DFT results

Task: estimate the DFT-HSE06 result for CuRh2Pt (I4/mmm).
Answer: calculated energy gap 0.00 eV

Task: estimate the GW (G0W0@r2SCAN) result for ZrAuGa (F-43m).
Answer: calculated energy gap 0.89 eV

Q: What does DFT-PBEsol give for SrNb2Si2C (P4/mmm)?
A: The calculated energy gap is 0.00 eV.

Q: What does DFT-PBEsol give for FrK2TaO4 (I-42m)?
A: The calculated energy gap is 3.57 eV.

Task: estimate the MS2 result for Pb2SnF8 (C2/m).
Answer: calculated energy gap 4.36 eV

Q: What does optB88-vdW give for LiHSe (Cc) (+1.6% uniaxial strain along [001], other dimensions held)?
A: The calculated energy gap is 2.68 eV.

Q: What does HISS give for YRu2SiP (I4mm)?
A: The calculated energy gap is 0.00 eV.

Q: What does rVV10 give for Nb2S (P4/nmm) (+3% axial strain along [110] at fixed cross-section)?
A: The calculated energy gap is 0.00 eV.

Q: What does DFT-PBEsol give for CuAlSnSe4 (I-4)?
A: The calculated energy gap is 0.45 eV.
Measurements on CuAlSnSe4 (tetragonal) find a band gap of 1.9 eV.

Q: What does AM05 give for CaLaLiS3 (C2/m) (using the CaYLiS3 cell parameters)?
A: The calculated energy gap is 1.23 eV.

Q: What does HLE17 give for SrPtO3 (Imma) (biaxially strained by +2% in the (100) plane, cell otherwise fixed)?
A: The calculated energy gap is 0.33 eV.

Task: estimate the rVV10 result for LiAlI4 (I-4).
Answer: calculated energy gap 3.48 eV

Q: What does DFT-PBEsol give for Sc2Rh6B (Fm-3m)?
A: The calculated energy gap is 0.00 eV.

Task: estimate the DFT-HSE06 result for KNaYScTe4 (P2/m).
Answer: calculated energy gap 1.72 eV

Q: What does HISS+SOC give for MgIr3 (Imm2) (under 12 GPa)?
A: The calculated energy gap is 0.00 eV.

Task: estimate the DFT-PBEsol result for zinc metavanadate (ZnV2O6) (C2).
Answer: calculated energy gap 2.55 eV
Experimentally, ZnV2O6 (C2/m) has a band gap of 2.09 eV (powder, diffuse reflectance).

Task: estimate the DD-PBE0 result for TiSi2O6 (C2).
Answer: calculated energy gap 7.85 eV

Q: What does HISS+SOC give for HfTiWPd (P4mm) (using the HfTiNbPd cell parameters)?
A: The calculated energy gap is 0.00 eV.

Q: What does PBEsol+DMFT give for W3NbSi8 (P4/mmm)?
A: The calculated energy gap is 0.00 eV.

Q: What does DFT-HSE06 give for Pb2Sn4TeSe5 (C2) (remark: doubtful: the cells may differ in a second way, such as a distortion that only some of them made, so their differences needn't come from the stated change)?
A: The calculated energy gap is 0.22 eV.

Q: What does HSE06+D3 give for InTe (P-3m1)?
A: The calculated energy gap is 0.76 eV.
Experimentally, InTe (I4/mcm) has a band gap of 0.22 eV (polycrystal, optical absorption).

Task: estimate the mTASK result for AgZnAsO4 (I-4).
Answer: calculated energy gap 2.57 eV

Q: What does DFT-HSE06 give for dibismuth triselenide (Bi2Se3) (R-3c)?
A: The calculated energy gap is 1.20 eV.
As measured, Bi2Se3 (tetradymite, R-3m) has a band gap of 0.27 eV (298 K).

Task: estimate the WC result for LuCoH6 (R-3m) (biaxially strained by +2.25% in the (0001) plane, cell otherwise fixed).
Answer: calculated energy gap 1.19 eV

Q: What does GW (G0W0@r2SCAN) give for BaYSe2F (P4/mmm) (biaxially strained by -3% in the (001) plane, cell otherwise fixed)?
A: The calculated energy gap is 2.87 eV.

Q: What does GFN1-xTB (tight binding) give for HfPt4Se9Te (P3m1) (biaxially strained by +2.4% in the (0001) plane, cell otherwise fixed) (remark: doubtful: it relaxed to a cell whose proportions differ from the given one's by over 8%)?
A: The calculated energy gap is 0.00 eV.

Q: What does r2SCAN+D3(BJ)-ATM give for alpha-cristobalite GeO2 (P41212) (+2% biaxial strain in the (110) plane)?
A: The calculated energy gap is 4.20 eV.
When unstrained GeO2 (rutile, P42/mnm) is measured, the band gap is 4.68 eV.

Q: What does TASK give for hexagonal diamond elemental silicon ((11-20) plane strained biaxially by -1%)?
A: The calculated energy gap is 0.61 eV.
Measurements on unstrained Si (4-layer polytype, P63/mmc) find a band gap of 1.2 eV (optical transmission).

Task: estimate the DFT-HSE06 result for caesium chloride (CsCl) (P6_3/mmc).
Answer: calculated energy gap 6.05 eV
Experiment gives CsCl (Pm-3m) a band gap of 8.2 eV.

Task: estimate the HSE12s result for MnRu2Bi (Immm).
Answer: calculated energy gap 0.00 eV

Task: estimate the HISS result for Ti4Al3 (P6/mmm) ([1-100], [0001] shear strain component = +1.5%).
Answer: calculated energy gap 0.00 eV

Task: estimate the DFT-r2SCAN result for Zr4B2SnGe (P-6m2) (using the Nb4B2SnGe cell parameters).
Answer: calculated energy gap 0.00 eV